Simulation summary

With DFT (PBEsol), we obtain for a thin (10-10)-oriented layer of La (approx. thickness 10 Å, Y instead of the outermost La) a work function of 3.33 eV.

Calculations on LaNi2Si (space group R-3m, No. 166) with DFT (PBEsol) yield a lattice constant a of 3.973 Å, a lattice constant c of 14.87 Å, a density of 6.970 g/cm³, a mean distance to the nearest neighbour of 2.493 Å and a shortest distance between two atoms of 2.342 Å. In experiments on it, a = 4.026, c = 15.066 Å (SrCu2Ga type, rhombohedral, single crystal, 300 K, hexagonal setting, single-crystal XRD).

Calculations on H_i^0 in antifluorite Li2S (48-atom supercell) with HSE06@PBE (remark: doubtful: differences from other cells or methods may come from unequal k-meshes, smearings or other settings) yield a largest spin moment on one atom of 0.191 μB.

Calculations on Al2AsP (space group P-4m2, No. 115) with PBEsol+D3 yield an energy of mixing from AlAs and AlP in the F-43m structure of 6.763 meV/atom.

Calculations on V_Ga^0 (site 1 of 2) in GaSc2N3 (space group P3m1, No. 156) (relative to the pure elements, supercell of 36 atoms) with DFT (PBE) yield a defect formation energy of 6.25 eV.

Calculations on the (100) surface plane of baddeleyite (ZrO2) (5.1 Å slab) with DFT (r2SCAN) yield a surface energy of 1.59 J/m². Measurements on ZrO2 (monoclinic, P21/c) find a mean surface energy of 3.4 J/m² (surface enthalpy, anhydrous surface, averaged over facets, calorimetry on nanoparticles).

With DFT (PBEsol), we obtain for InBP2(11-20) surface (space group R3m, No. 160) (9.1 Å slab) an electron affinity of 4.54 eV.

Calculations on Al3InN4 (space group P-43m, No. 215) with SevenNet-l3i5 (machine-learned potential) yield a shear modulus (Hill average) of 93.78 GPa, a Young's modulus (Hill average) of 237.6 GPa, an energy of mixing from InN and AlN in the F-43m structure of 54.43 meV/atom, a Poisson's ratio (Hill average) of 0.267, a Vickers hardness (empirical estimate) of 14.16 GPa and a longitudinal speed of sound in a polycrystal of 8.145 km/s.

Calculations on Cu_Al^0 in Cu2AlGaS4 (space group I-4, No. 82) (relative to the pure elements, supercell of 32 atoms) with PBE+D3(BJ) (remark: doubtful: it includes the strain energy of another functional's geometry) yield a defect formation energy of 2.43 eV.

Calculations on a vanadium-on-tantalum substitution in TaMoS2Te2 (space group P-6m2, No. 187) (1/4 substitution) with DFT (PBE) yield a density of states within about 0.4 eV of the Fermi level of 0.506 states/eV per atom, a spin polarisation near the Fermi level of -10.16 %, a net spin moment of the cell of 2.219 μB and a largest spin moment on one atom of 1.427 μB.

With DFT (PBEsol), we obtain for Sc3AlN4 (space group C2/m, No. 12) a volume of 10.6 Å³ per atom.

With PBEsol+D3, we obtain for Ga2AlN2P (space group Cm, No. 8) (remark: doubtful: it includes the strain energy of another functional's geometry) an energy of formation of -0.47 eV per atom.

Calculations on InAl5N6 (space group Cm, No. 8) with DFT (PBE) yield a lattice constant a of 11.75 Å, a lattice constant b of 3.191 Å and a lattice constant c of 7.578 Å.

Calculations on Ir2PdNiSi3Ge (space group Pm, No. 6) with DFT (PBEsol) yield an energy of formation of -0.59 eV per atom.

Calculations on Ga_Al (next to 8 Al, 2 Ti and 2 W) in TiWAl6 (space group C2/m, No. 12) (1/18 substitution) with AM05 yield a density of states within about 0.4 eV of the Fermi level of 0.304 states/eV per atom.

With DFT (PBE), we obtain for the (10-10) surface of In6AsP2Sb3 (space group P31m) (13.4 Å film) a surface energy of 0.30 J/m².